First-principles data

At the r2SCANh level, BaSr2Bi2 [P-3m1] shows a computed band gap of 1.09 eV.
At the hybrid DFT (HSE06) level, the K2CdGeSe4(100) surface [I-4] (7.5 Å film) shows a computed band gap of 2.39 eV.
At the hybrid DFT (HSE06) level, the (100) surface of Pb4GeTe5 [I4] (15.0 Å film) shows a computed band gap of 1.40 eV.
According to hybrid DFT (HSE06), the (010) surface of In5P2As2Sb [Cm] (4.3 Å film) has a computed band gap of 2.24 eV.
When bulk Ba2YTaO6 (Fm-3m) is measured, the band gap is 4.6 eV (powder, diffuse reflectance). According to hybrid DFT (HSE06), the (100) surface of Ba2YTaO6 [I4/m] (5.9 Å film) has a computed band gap of 4.58 eV.
According to DFT (PBEsol), the (110) surface of V4GaGe [P4/mmm] (8.9 Å film) has a computed band gap of 0.00 eV.
According to HSEsol, the (010) surface of Sc3Hf2ZrN6 [C2/m] (14.3 Å film) has a computed band gap of 0.00 eV.
According to SG4, a (001)-cut slab of Au6Ag5In (about 12 Å thick ({110} on the underlying tetragonal axes), with Hg for the outermost Au) has a computed band gap of 0.00 eV.
According to hybrid DFT (HSE06), the ZrCd3(111) surface [Pm-3m] (10.0 Å film) has a computed band gap of 0.00 eV.
According to r2SCAN+SOC, ordered LuAl0.25Ga0.75C [Cm] has a computed band gap of 0.00 eV.
At the hybrid DFT (HSE06) level, a (111) film of K2VBr6 (about 12 Å thick (on the ordered crystal's own axes), with Cs for the outermost K) (remark: doubtful) shows a computed band gap of 1.63 eV.
According to hybrid DFT (HSE06), the BaCeN2(11-20) surface [P63/mmc] (3.6 Å film) has a computed band gap of 1.20 eV.